WS2, doped with 10^20.54 cm⁻³ Nb, grown at 1100 °C with anion share 0.6 by VASP (PBEsol with hybrid band edges) => common logarithm of the number of holes per cubic centimeter 20.54, acceptor depth 0.186 eV, log10 dopant solubility [cm^-3] 20.41, dopant supersaturation 0.114 eV
hexagonal scandium nickel ruthenium phosphide ScNi3Ru3P4 (space group P-6m2) by DFT (r2SCAN) => density ρ 7.61 g/cm³, E_coh 5.32 eV per atom, D(E_F) 0.36 per eV per atom
trigonal Li2ZrF6 by DFT (r2SCAN) => E_form -3.70 eV per atom
tetragonal Th2As3Se (space group P4/nmm) by DFT (r2SCAN) => density ρ 8.73 g/cm³, E_coh 5.28 eV per atom, D(E_F) 0.314 per eV per atom
ZnSe, doped with 10^16.5 cm⁻³ N, grown at 900 °C with anion share 0.31 by VASP (PBEsol) => common logarithm of the number of holes per cubic centimeter 16.48, acceptor depth 0.0820 eV, base-10 logarithm of the compensating charge per cubic centimeter 13.14, dopant supersaturation -0.356 eV
tetragonal cesium thallium fluoride CsTlF2 (space group P4/nmm) by r2SCAN+rVV10 => cell volume per atom 22.1 Å³ per atom
monoclinic copper chromium oxide CuCr2O7 (space group C2) by r2SCAN+U => E_form -1.42 eV per atom
monoclinic BaGeCl4 (space group P21) by vdW-DF-cx => E_form -1.85 eV per atom
trigonal lead platinum oxide PbPt2O6 (space group P-31m) by hybrid DFT (HSE06) => calculated E_g 2.74 eV
CuGaO2:Zn (N_Zn = 10^20.7 cm⁻³, T_growth = 1100 °C, anion share = 0.65, Cu share = 1) by our DFT code (r2SCAN) => common logarithm of the number of holes per cubic centimeter 20.28, log10 dopant solubility [cm^-3] 21.20, dopant supersaturation -0.211 eV
BP with 10^18.95 beryllium dopant atoms per cubic centimetre, synthesized at 1100 °C with the anion share set to 0.24 by our DFT code (r2SCAN) => common logarithm of the number of holes per cubic centimeter 18.77, acceptor depth 0.0727 eV, log10 dopant solubility [cm^-3] 19.48, dopant supersaturation -0.279 eV
rhombohedral Gd2CBr (space group R-3m) by the Hubbard-I limit (on PBEsol, with multiplets scaled to measurement) => f-ion valence in the Hubbard-I approximation 3, Hubbard-I excitation energy for fⁿ → fⁿ⁺¹ + valence-band hole 5.3 eV
rhombohedral lithium magnesium gallium oxide Li15Mg2Ga15O32 (space group R-3m) by DFT (r2SCAN) => E_b (hydrogenic donor) 34.00 meV, donor Bohr radius 13.7 Å, static permittivity ε_s in the screened Coulomb potential of a point charge 15.2
insoluble anhydrite (CaSO4) by DFT (r2SCAN) => cell volume per atom 12.7 Å³ per atom; vs expt.: volume = 12.73 Å³/atom (diffraction)
rock-salt LaS (space group Fm-3m) by DFT (r2SCAN) => E_form -2.44 eV per atom; vs expt.: formation enthalpy = -456 kJ/mol (298 K)
Tl2Cu2SiS4 (space group C2/c) by r2SCAN+rVV10 => calculated E_g 1.86 eV
Si: silicon with 2 Si removed, in charge state +1, structure f8fd73 by our DFT code (PBEsol) => E − E_initial -1.19 eV
wurtzite ZnTe (space group P63mc) by HSE06+D3 => cell volume per atom 27.6 Å³ per atom; vs expt.: volume = 27.59 Å³/atom (diffraction)
hexagonal CeAsH (space group P63/mmc) by hybrid DFT (HSE06) => calculated minimum direct band gap 0.84 eV
tetragonal gadolinium aluminum silicide GdAlSi (space group I41md) by DFT (r2SCAN) => calculated E_g 0.00 eV
monoclinic CdTa(BF4)F6 (space group P21/c), anion: F by DFT (r2SCAN) => energy change on hydrolysis to give HF 0.16 eV per H₂O
tetragonal BaCu2SeS (space group I4mm) by hybrid DFT (HSE06) => calculated minimum direct band gap 1.32 eV
orthorhombic La2Pt2InSnGe2 (space group Amm2) by DFT (r2SCAN) => cell volume per atom 23.0 Å³ per atom
MoSe2: monolayer MoSe2 with 1 F, 2 Mo, 1 O and 2 H added, structure 6ccd2d by our DFT code (PBEsol) => E − E_initial -4.78 eV
hexagonal Laves phase ZrOs2 by DFT-PBE => cell volume per atom 16.9 Å³ per atom; vs expt.: volume = 16.57 Å³/atom (diffraction)
trigonal magnesium thorium nitride Mg2ThN2 (space group P-3m1), (0001)-oriented surface by DFT (r2SCAN) => electron work function 3.31 eV
trigonal Cu2B3N3I2 (space group P321), (0001)-oriented surface, another cut by r2SCAN+rVV10 => specific surface energy 0.33 J/m²
tetragonal copper molybdenum oxide CuMoO4 (space group I-4) by r2SCAN+U => density ρ 3.91 g/cm³, formation energy with respect to competing phases 57 meV/atom
cubic lanthanum iridium silicide LaIrSi (space group P213), (110)-oriented surface by RPBE => RPBE adsorption energy of N -1.09 eV
double perovskite Ba2InNbO6 by r2SCAN+rVV10 => calculated minimum direct band gap 4.11 eV
GaAs with 2×10¹³ cm⁻³ Ge at +0.6% strain by VASP (PBEsol) (remark: the next with an even envelope) => separation from the next energy level 15.7 meV
tetragonal potassium lanthanum ruthenium silicide KLaRuSi (space group P4/nmm) by r2SCAN+rVV10 => total magnetic moment per atom 0.00 μ_B/atom